Task: estimate the MEAM (force field) result for L12 TiPd3 ((111) in-plane biaxial strain of -0.75%).
Answer: volume 14.8 Å³ per atom
Experiment gives unstrained TiPd3 (Pm-3m) a volume of 13.94 Å³/atom (diffraction).